Calculated properties

PET-OMAD-S (machine-learned potential) gives Pt8In2Bi in P4/mmm a formation energy of -0.3 eV per atom.
LDA predicts that LuCoTeSe in P3m1, No. 156 has a formation energy of -0.8 eV per atom.
SevenNet-l3i5 (machine-learned potential) predicts that low kalsilite (KAlSiO4) has a formation energy of -2.8 eV per atom. In experiments on it, the formation enthalpy is -2111.8 kJ/mol (kalsilite, 298 K).
PET-OMat-S+D3(BJ) (machine-learned potential) gives NaCl in P63/mmc (started as P-62m) a formation energy of -2.0 eV per atom. Measurements on NaCl (Fm-3m) find a formation enthalpy of -411 kJ/mol, or -2.13 eV/atom (298 K, thermochemical table).
PBE predicts that LaNiGa in P2_1/c, No. 14 has a formation energy of -0.6 eV per atom.
r²SCAN predicts that CsSnI2Br in Imma, No. 74 (C2/m-ordered) has a formation energy of -1.3 eV per atom.
PET-MAD-S 1.6 (machine-learned potential) predicts that LaCuSbCl in R3m, No. 160 has a formation energy of -0.8 eV per atom.
MACE-MPA-0+D3(BJ) (machine-learned potential) gives Ga3ScO6 in R32, No. 155 a formation energy of -2.5 eV per atom.
MACE-MPA-0+D3(BJ) (machine-learned potential) predicts that Ga2GeSiO7 in Cm, No. 8 has a formation energy of -2.2 eV per atom.
PBE predicts that Ga2NP in R3m, No. 160 has a formation energy of -0.2 eV per atom.
PET-MAD-S 1.6+D3(BJ) (machine-learned potential) predicts that Cd2Hg2S3Se in Pmm2, No. 25 has a formation energy of -0.5 eV per atom.
LDA predicts that SmAlGe in I4_1md, No. 109 has a formation energy of -0.6 eV per atom.
SevenNet-l3i5 (machine-learned potential) predicts that CdMnSSe in Cm (remark: doubtful) has a formation energy of -0.6 eV per atom.
RPBE gives Ba2LaTaO6 in R-3, No. 148 (remark: doubtful: it includes the strain energy of another functional's geometry) a formation energy of -2.9 eV per atom.
LDA gives In5GaSb6 in P-4m2, No. 115 (remark: doubtful: it includes the strain energy of another functional's geometry) a formation energy of -0.1 eV per atom.
LDA gives SrFe2P2 in I4/mmm, No. 139 (remark: doubtful: it includes the strain energy of another functional's geometry) a formation energy of -1.0 eV per atom.
PBEsol gives Hg4Te3Se in P-43m a formation energy of -0.2 eV per atom.
PET-OMat-S (machine-learned potential) gives Ti4Pt3CoSi8 in Pm, No. 6 a formation energy of -0.5 eV per atom.
PBEsol gives PbCaZrSnO6 in F-43m, No. 216 a formation energy of -2.3 eV per atom.
PET-MAD-S 1.6 (machine-learned potential) predicts that WMoSe4 in P-3m1, No. 164 (remark: doubtful: it includes the strain energy of another functional's geometry) has a formation energy of -0.7 eV per atom.
PET-MAD-S 1.6 (machine-learned potential) gives SrHgCl3 in R3c a formation energy of -1.8 eV per atom.
PBE+U predicts that MgCrNiO4 in Pmmn, No. 59 has a formation energy of -2.0 eV per atom.
SevenNet-l3i5+D3(BJ) (machine-learned potential) gives LaScNb2O8 in I-4, No. 82 a formation energy of -3.0 eV per atom.
PBE gives WMo2VTe8 in Pm, No. 6 (remark: doubtful: it includes the strain energy of another functional's geometry) a formation energy of -0.2 eV per atom.